Calculated properties

Formula & Space group & System & Theory & Remark & Result & measured \\
\hline
rhombohedral SnGeSeTe & R3m & -1.5% isotropic strain within the (0001) plane & DFT (r2SCAN) & - & E(ε) − E(0) 3.062 meV per atom; average in-plane stress (σ$_{xx}$ + σ$_{yy}$)/2 (tensile > 0) -1.145 GPa & - \\
rhombohedral HgGa$_4$P$_4$Se & R3m & +0.75% isotropic strain within the (0001) plane & DFT (r2SCAN) & - & atomic volume 21.9 Å3/atom & - \\
2H-TaSe$_2$ & - & - & r2SCAN+D3(BJ) & - & lowest zone-center optical phonon frequency (negative if imaginary) 17.68 cm^-1 & - \\
rhombohedral RbAgF$_6$ & R$\bar{3}$m & under 1.5 GPa & DFT (PBEsol) & - & atomic volume 15.4 Å3/atom & - \\
tetragonal LaCuZnGe$_2$ & I$\bar{4}$m2 & - & DFT (r2SCAN) & - & ρ × λ parallel to the c axis 18.77 10⁻¹⁶ Ω m² & - \\
trigonal CdLaPt$_2$Al$_2$ & P$\bar{3}$m1 & - & DFT (r2SCAN) & - & ΔE$_f$ -0.93 eV atom⁻¹ & - \\
monoclinic Sc$_2$GaN$_3$ & C2/m & - & hybrid DFT (HSE06) & - & calculated E$_g$ (direct) 2.180 eV & - \\
monoclinic Y$_3$Tl$_3$S$_3$TeSe$_2$ & Cm & - & DFT (r2SCAN) & - & atomic volume 28.7 Å3/atom & - \\
alpha-Li$_3$BN$_2$ & - & under 5 GPa & hybrid DFT (HSE06) & - & lowest zone-center optical phonon frequency (negative if imaginary) 94.79 cm^-1 & - \\
tetragonal Ti$_2$MoGa & P4/mmm & - & DFT (r2SCAN) & - & ab-plane ρ × λ 10.77 10⁻¹⁶ Ω m²; ρ × λ parallel to the c axis 17.09 10⁻¹⁶ Ω m² & - \\
orthorhombic PtPd$_2$ & Cmcm & - & r2SCAN+SOC & - & near-Fermi-level density of states (DOS, window half-width ≈ 0.2 eV) 1.690 states/eV per atom & - \\
trigonal CaMgPd$_2$Ge$_2$ & P$\bar{3}$m1 & - & DFT (PBEsol) & - & near-Fermi-level density of states (DOS, window half-width ≈ 0.2 eV) 0.430 states/eV per atom; arithmetic mean of the Voigt and Reuss shear moduli 37.12 GPa; VRH Young's modulus 96.25 GPa; C11 176.7 GPa; C12 77.20 GPa; C13 36.23 GPa & - \\
tetragonal CaNiGe & P4/nmm & - & rSCAN & doubtful: it includes the strain energy of another functional's geometry & ΔE$_f$ -0.56 eV atom⁻¹ & - \\
orthorhombic InAlAsSb & Pmm2 & -3.6% isotropic strain within the (100) plane & WC & - & calculated bandgap 0.34 eV & - \\
monoclinic CdZn$_5$SSe$_5$ & Cm & - & DFT (PBEsol) & - & bulk modulus B$_0$ 64 GPa & - \\
KRbLaYTe4 & P2/m & -0.8% biaxial strain in the (001) plane & DFT (r2SCAN) & - & lowest zone-center optical phonon frequency (negative if imaginary) 47.98 cm^-1 & - \\
trigonal HfZr$_4$S$_3$Se$_7$ & P3m1 & uniaxially strained by +1% along [11$\bar{2}$0] & r2SCAN+D3(BJ) & - & atomic volume 24.8 Å3/atom & - \\
Cs3AuC4N4 & R3c & - & DFT (r2SCAN) & - & direction-averaged optical dielectric constant 2.570; polarization-averaged long-wavelength refractive index 1.603; birefringence Δn (n$_e$ − n$_o$) -0.002 & - \\
tetragonal BaZn$_4$Ge$_2$Si & P4/mmm & - & SevenNet-l3i5 (machine-learned potential) & - & bulk modulus B$_0$ 51 GPa & - \\
SiH3I & Cmc21 & at 4 GPa & r2SCAN+D3(BJ) & - & lowest zone-center optical phonon frequency (negative if imaginary) 12.47 cm^-1 & - \\
monoclinic PS & C2/c & under 4 GPa & vdW-DF-C09 & - & lowest zone-center optical phonon frequency (negative if imaginary) -46.37 cm^-1 & - \\
orthorhombic MgCrO$_4$ & Cmcm & - & optPBE-vdW & - & atomic volume 12.4 Å3/atom & volume = 11.78 Å³/atom (diffraction) \\
rhombohedral ScInAl$_2$N$_4$ & R$\bar{3}$m & - & SOGGA & - & low-frequency dielectric constant 28.0 & - \\
α-PtO$_2$ & P6$_3$mc & +2% isotropic strain within the (0001) plane & r2SCAN+rVV10 & - & E(ε) − E(0) 12.62 meV per atom; average in-plane stress (σ$_{xx}$ + σ$_{yy}$)/2 (tensile > 0) 8.820 GPa & - \\